{"formula": "delafossite YCuO2", "sg": "R-3m", "case": "Si_O center, dopant: Si, 12.5%", "xc": "GW (G0W0@r2SCAN)", "computed widest gap near the Fermi level [eV]": 0.926, "computed gap between filled and empty levels [eV]": 0.926, "expt.": "undoped YCuO2 (phase not stated): optical gap = 3.5 eV"}
{"formula": "RbScF2Cl2", "sg": "P4/mmm", "case": "neutral Cl vacancy, 24-atom cell", "xc": "r2SCANh", "computed widest gap near the Fermi level [eV]": 4.453, "computed gap between filled and empty levels [eV]": 1.176, "net spin moment of the cell [μB]": 1, "largest spin moment on one atom [μB]": 0.252}
{"formula": "BiTeO4", "sg": "P1", "xc": "r2SCAN meta-GGA", "computed widest gap near the Fermi level [eV]": 3.008, "computed gap between filled and empty levels [eV]": 3.008}
{"formula": "YSc4In3N8", "sg": "P2/m", "case": "P_N center (next to 4 In and 2 Sc), 1 out of 16", "xc": "GW (G0W0@r2SCAN)", "computed widest gap near the Fermi level [eV]": 1.735, "computed gap between filled and empty levels [eV]": 1.735}
{"formula": "ScAu3O6", "sg": "P-1", "case": "Pb_Au center (site 2 of 3), dopant: Pb, 11.1%", "xc": "HSE06 hybrid DFT", "computed widest gap near the Fermi level [eV]": 1.048, "computed gap between filled and empty levels [eV]": 0.000}
{"formula": "In7GaTe4Se4", "sg": "Pm", "case": "S substituting for Te (site 1 of 4), 1 in 8", "xc": "HSE06+D3(BJ)", "computed widest gap near the Fermi level [eV]": 0.904, "computed gap between filled and empty levels [eV]": 0.904}
{"formula": "BiAsSe3", "sg": "R3m", "case": "Ni_As center, 1 out of 7", "xc": "HSE06 hybrid DFT", "remark": "doubtful: the moment doesn't fit the electron count, so bands are partly filled on this k-mesh", "computed widest gap near the Fermi level [eV]": 1.045, "computed gap between filled and empty levels [eV]": 0.000, "net spin moment of the cell [μB]": 2.5, "largest spin moment on one atom [μB]": 1.506}
{"formula": "lithium niobate-type MgTiO3", "xc": "HISS", "computed widest gap near the Fermi level [eV]": 5.930, "computed gap between filled and empty levels [eV]": 5.930, "expt.": "MgTiO3 (geikielite, R-3): band gap = 3.7 eV"}
{"formula": "InAl3As3Sb", "sg": "Pm", "case": "Zn substituting for Al (next to 4 As), 1 in 12", "xc": "HSE06 hybrid DFT", "computed widest gap near the Fermi level [eV]": 1.379, "computed gap between filled and empty levels [eV]": 0.000}
{"formula": "ordered ZnS0.4Se0.2Te0.4", "sg": "Cm", "case": "neutral V_S center (site 1 of 2), supercell size: 30 atoms", "xc": "HSE06 hybrid DFT", "computed widest gap near the Fermi level [eV]": 2.387, "computed gap between filled and empty levels [eV]": 2.387}
{"formula": "HoBi2O4Cl", "sg": "P4/mmm", "case": "Sc_Ho center, 1 out of 4", "xc": "DFT (PBEsol)", "remark": "doubtful: the run may have ended in a false, metastable or unconverged electronic or spin state", "computed widest gap near the Fermi level [eV]": 0.241, "computed gap between filled and empty levels [eV]": 0.000}
{"formula": "rutile SnO2", "sg": "P42/mnm", "case": "Zr substituting for Sn, 1 in 8", "xc": "DD-r2SCANH", "computed widest gap near the Fermi level [eV]": 4.138, "computed gap between filled and empty levels [eV]": 4.138, "expt.": "undoped SnO2 (rutile, P42/mnm): band gap = 3.8 eV (powder, UV-vis-NIR diffuse reflectance)"}
{"formula": "HfV2O7", "sg": "Pa-3", "case": "Re substituting for V, 1 in 8", "xc": "r2SCAN+D3(BJ)-ATM", "computed widest gap near the Fermi level [eV]": 2.501, "computed gap between filled and empty levels [eV]": 0.127}
{"formula": "ordered Si0.5Ge0.5", "sg": "Pnnm", "case": "Sb_Ge center, 1 out of 16", "xc": "optPBE-vdW", "computed widest gap near the Fermi level [eV]": 0.649, "computed gap between filled and empty levels [eV]": 0.000, "expt.": "Si0.5Ge0.5 (alloy, amorphous): optical gap = 1.45 eV (film, hydrogenated a-Si,Ge:H, about 50 at.% Ge, glow discharge, Tauc plot)"}
{"formula": "FeSi-type CoSi", "xc": "HSE06 hybrid DFT", "computed widest gap near the Fermi level [eV]": 0.218, "computed gap between filled and empty levels [eV]": 0.000}
{"formula": "ordered In0.75Al0.25P0.75As0.25", "sg": "Pmm2", "xc": "HSE03", "computed widest gap near the Fermi level [eV]": 1.351, "computed gap between filled and empty levels [eV]": 1.351}
{"formula": "cinnabar-type CdTe", "case": "Ca_Cd center, dopant: Ca, 8.33%", "xc": "DFT (PBEsol)", "computed widest gap near the Fermi level [eV]": 0.406, "computed gap between filled and empty levels [eV]": 0.406, "expt.": "undoped CdTe (zincblende, F-43m): band gap = 1.4 eV"}
{"formula": "SrAg2Te2", "sg": "I4/mmm", "xc": "DFT (PBEsol)", "computed widest gap near the Fermi level [eV]": 0.435, "computed gap between filled and empty levels [eV]": 0.435}
{"formula": "Li2GeF6", "sg": "P4_2/mnm", "xc": "HSE06 hybrid DFT", "computed widest gap near the Fermi level [eV]": 8.803, "computed gap between filled and empty levels [eV]": 8.803}
{"formula": "ordered In0.25Ga0.75Te0.25Se0.75", "sg": "P3m1", "xc": "HSEsol", "computed widest gap near the Fermi level [eV]": 1.106, "computed gap between filled and empty levels [eV]": 1.106}
{"formula": "Cd3PI3", "sg": "Pm", "case": "As_P center, 1 out of 4", "xc": "r2SCAN+D3(BJ)", "computed widest gap near the Fermi level [eV]": 1.661, "computed gap between filled and empty levels [eV]": 1.661}
{"formula": "ordered Mg0.375Cd0.375Zn0.25Se", "sg": "P-4", "case": "neutral V_Cd center (site 2 of 2), supercell size: 32 atoms", "xc": "HSE12", "computed widest gap near the Fermi level [eV]": 1.661, "computed gap between filled and empty levels [eV]": 0.000, "net spin moment of the cell [μB]": 2, "largest spin moment on one atom [μB]": 0.321}
{"formula": "zircon-type ScVO4", "sg": "I41/amd", "xc": "HSE03", "computed widest gap near the Fermi level [eV]": 3.987, "computed gap between filled and empty levels [eV]": 3.987, "expt.": "optical gap = 3.49 eV (77 K, lowest band of the luminescence excitation spectrum)"}
{"formula": "Ba2TiSnO6", "sg": "Amm2", "xc": "r2SCAN meta-GGA", "computed widest gap near the Fermi level [eV]": 2.839, "computed gap between filled and empty levels [eV]": 2.839}
{"formula": "cadmoselite (CdSe)", "case": "Sb_Cd center, 1 out of 18", "xc": "DFT (PBEsol)", "computed widest gap near the Fermi level [eV]": 0.559, "computed gap between filled and empty levels [eV]": 0.000, "expt.": "undoped CdSe (hexagonal, P63mc): band gap = 1.74 eV"}
{"formula": "MgNiO3", "sg": "R-3", "case": "neutral Mg_Ni center, supercell size: 40 atoms", "xc": "HSE06 hybrid DFT", "computed widest gap near the Fermi level [eV]": 1.995, "computed gap between filled and empty levels [eV]": 0.368, "net spin moment of the cell [μB]": 2, "largest spin moment on one atom [μB]": 0.422}
{"formula": "ordered PbCdS1.5Se0.5", "sg": "R-3m", "case": "Te_Se center, 1 out of 4", "xc": "PBE0", "computed widest gap near the Fermi level [eV]": 1.697, "computed gap between filled and empty levels [eV]": 1.697}
{"formula": "La4N2Se3", "sg": "C2/c", "case": "Sb_Se center (14-fold site), 1 out of 12", "xc": "r2SCAN meta-GGA", "computed widest gap near the Fermi level [eV]": 0.897, "computed gap between filled and empty levels [eV]": 0.365}
{"formula": "Ge7Si", "sg": "Pm", "case": "neutral Si-on-Ge antisite (site 6 of 7), 32-atom cell", "xc": "HSE06 hybrid DFT", "computed widest gap near the Fermi level [eV]": 0.575, "computed gap between filled and empty levels [eV]": 0.575}
{"formula": "ordered Sc0.375In0.25Al0.375N", "sg": "P3m1", "case": "neutral V_In center (site 1 of 2), supercell size: 48 atoms", "xc": "DD-r2SCANH", "remark": "doubtful", "computed widest gap near the Fermi level [eV]": 1.032}
{"formula": "trirutile-type NiTa2O6", "case": "In_Ta center, 1 out of 8", "xc": "HSE06 hybrid DFT", "remark": "doubtful", "computed widest gap near the Fermi level [eV]": 1.101}
{"formula": "ordered ZnSe0.25Te0.75", "sg": "Pmm2", "case": "neutral V_Te center (site 1 of 2), supercell size: 32 atoms", "xc": "DFT (PBEsol)", "computed widest gap near the Fermi level [eV]": 1.369, "computed gap between filled and empty levels [eV]": 1.369}